First-principles data

SevenNet-l3i5 (machine-learned potential) predicts that MgZr₃Ti₂ (P4/mmm) has a C44 of 24.40 GPa, a ν_H of 0.404, a longitudinal acoustic velocity (polycrystalline average) of 4.717 km/s, a polycrystalline transverse sound velocity of 1.896 km/s and a Debye temperature from elastic constants of 230.4 K.
When RbBr (Fm-3m) is measured, the Poisson's ratio is 0.267 (298.15 K). When RbBr (NaCl structure, Fm-3m) is measured, the Debye temperature is 136.3 K (from elastic constants, near 0 K). When RbBr (rock salt, Fm-3m) is measured, the longitudinal speed of sound is 2.585 km/s (single crystal, 295 K, Hill average of single-crystal constants, ultrasonic pulse) and the transverse speed of sound is 1.387 km/s (single crystal, 295 K, Hill average of single-crystal constants, ultrasonic pulse). r²SCAN predicts that RbBr (R3m) has a C44 of 9.36 GPa, a ν_H of 0.297, a longitudinal acoustic velocity (polycrystalline average) of 2.600 km/s, a polycrystalline transverse sound velocity of 1.397 km/s and a Debye temperature from elastic constants of 134.1 K.
PET-MAD-S 1.6 (machine-learned potential) gives V₈Ga₂C₃N₃ (P-3m1) a C44 of 146.3 GPa and a ν_H of 0.232.
PBEsol0 gives Li₂HgBr₄ (I-4) a C44 of 7.67 GPa, a ν_H of 0.314, a longitudinal acoustic velocity (polycrystalline average) of 2.102 km/s, a polycrystalline transverse sound velocity of 1.095 km/s and a Debye temperature from elastic constants of 119.7 K.
SevenNet-l3i5 (machine-learned potential) predicts that CdZn₅Se₄S₂ (P31m) has a C44 of 18.44 GPa, a highest zone-center phonon frequency of the computed cell of 274.3 1/cm, a ν_H of 0.337, a longitudinal acoustic velocity (polycrystalline average) of 4.242 km/s, a polycrystalline transverse sound velocity of 2.101 km/s and a Debye temperature from elastic constants of 245.3 K.
PET-MAD-S 1.6 (machine-learned potential) gives Pt₃AuZn₂ (P4/mmm) a C44 of 69.05 GPa, a ν_H of 0.359, a longitudinal acoustic velocity (polycrystalline average) of 3.793 km/s, a polycrystalline transverse sound velocity of 1.778 km/s and a Debye temperature from elastic constants of 241.9 K.
SevenNet-l3i5+D3(BJ) (machine-learned potential) gives SrSiO₃ (R-3m) a C44 of 64.91 GPa, a highest zone-center phonon frequency of the computed cell of 878.0 1/cm, a ν_H of 0.212, a longitudinal acoustic velocity (polycrystalline average) of 7.005 km/s, a polycrystalline transverse sound velocity of 4.235 km/s and a Debye temperature from elastic constants of 634.1 K.
PET-OMat-S (machine-learned potential) gives AuInBi (P63mc) a C44 of 9.26 GPa, a ν_H of 0.398, a longitudinal acoustic velocity (polycrystalline average) of 2.511 km/s, a polycrystalline transverse sound velocity of 1.036 km/s and a Debye temperature from elastic constants of 115.3 K.
SevenNet-0 (machine-learned potential) gives CaLaPTe (R3m) a C44 of 29.61 GPa, a ν_H of 0.292, a longitudinal acoustic velocity (polycrystalline average) of 4.281 km/s, a polycrystalline transverse sound velocity of 2.322 km/s and a Debye temperature from elastic constants of 247.9 K.
SevenNet-0 (machine-learned potential) predicts that CaCu₈As₄ (I4/m) has a C44 of 16.58 GPa, a ν_H of 0.402, a longitudinal acoustic velocity (polycrystalline average) of 3.508 km/s, a polycrystalline transverse sound velocity of 1.420 km/s and a Debye temperature from elastic constants of 190.2 K.
r²SCAN+D3(BJ) predicts that 3R-WSe₂ has a C44 of 15.37 GPa and a ν_H of 0.217.
PET-OMat-S (machine-learned potential) gives CdIn₂SnAs₄ (I-42m) a C44 of 30.85 GPa, a ν_H of 0.288, a longitudinal acoustic velocity (polycrystalline average) of 3.786 km/s, a polycrystalline transverse sound velocity of 2.066 km/s and a Debye temperature from elastic constants of 221.7 K.
r²SCAN predicts that HoOH (F-43m) has a C44 of 74.97 GPa, a maximum local spin moment of 3.931 Bohr magnetons and a ν_H of 0.257.
PET-OMat-S (machine-learned potential) gives SrRhGe3 (I4mm) a C44 of 32.27 GPa, a ν_H of 0.342, a longitudinal acoustic velocity (polycrystalline average) of 4.170 km/s, a polycrystalline transverse sound velocity of 2.043 km/s and a Debye temperature from elastic constants of 249.0 K.
SevenNet-l3i5 (machine-learned potential) gives Co₂PtPd (P4/nmm) a C44 of 105.8 GPa, a ν_H of 0.285, a longitudinal acoustic velocity (polycrystalline average) of 4.463 km/s, a polycrystalline transverse sound velocity of 2.445 km/s and a Debye temperature from elastic constants of 341.7 K.
PET-OMat-S (machine-learned potential) gives Nb8Mn (I4/mmm) a C44 of 8.57 GPa, a ν_H of 0.442, a longitudinal acoustic velocity (polycrystalline average) of 4.949 km/s, a polycrystalline transverse sound velocity of 1.598 km/s and a Debye temperature from elastic constants of 208.7 K.
MACE-MPA-0 (machine-learned potential) gives MgZn₂P₂ (P-3m1) a C44 of 22.95 GPa, a ν_H of 0.328, a longitudinal acoustic velocity (polycrystalline average) of 5.375 km/s, a polycrystalline transverse sound velocity of 2.723 km/s and a Debye temperature from elastic constants of 347.3 K.
SevenNet-0 (machine-learned potential) gives TiIrO₄ (I4₁md) a C44 of 65.07 GPa, a ν_H of 0.373, a longitudinal acoustic velocity (polycrystalline average) of 6.268 km/s, a polycrystalline transverse sound velocity of 2.821 km/s and a Debye temperature from elastic constants of 425.9 K.
PET-OMat-S (machine-learned potential) predicts that Fe₂NiGa (P4/mmm) has a C44 of 92.41 GPa and a ν_H of 0.327.
MACE-MPA-0 (machine-learned potential) gives HfGeO₄ (I4₁/amd) a C44 of 74.18 GPa, a ν_H of 0.329, a longitudinal acoustic velocity (polycrystalline average) of 6.399 km/s, a polycrystalline transverse sound velocity of 3.232 km/s and a Debye temperature from elastic constants of 473.1 K.
MACE-MPA-0 (machine-learned potential) gives Pd5AgZn4 (P4/mmm) a C44 of 73.49 GPa, a ν_H of 0.367, a longitudinal acoustic velocity (polycrystalline average) of 4.155 km/s, a polycrystalline transverse sound velocity of 1.905 km/s and a Debye temperature from elastic constants of 259.8 K.
PET-OMAD-S (machine-learned potential) gives HfTiN₂ (P6₃/mmc) a C44 of 155.4 GPa, a ν_H of 0.240, a longitudinal acoustic velocity (polycrystalline average) of 6.683 km/s, a polycrystalline transverse sound velocity of 3.909 km/s and a Debye temperature from elastic constants of 590.6 K.
EAM (force field) predicts that AgCu3Al3 (R3m) has a C44 of 31.83 GPa, a ν_H of 0.359, a longitudinal acoustic velocity (polycrystalline average) of 4.766 km/s, a polycrystalline transverse sound velocity of 2.237 km/s and a Debye temperature from elastic constants of 304.8 K.
PET-MAD-S 1.6 (machine-learned potential) predicts that Pb₇Ga₂ (P-31m) has a C44 of 5.24 GPa, a highest zone-center phonon frequency of the computed cell of 91.76 1/cm, a ν_H of 0.447, a longitudinal acoustic velocity (polycrystalline average) of 2.222 km/s, a polycrystalline transverse sound velocity of 0.689 km/s and a Debye temperature from elastic constants of 75.95 K.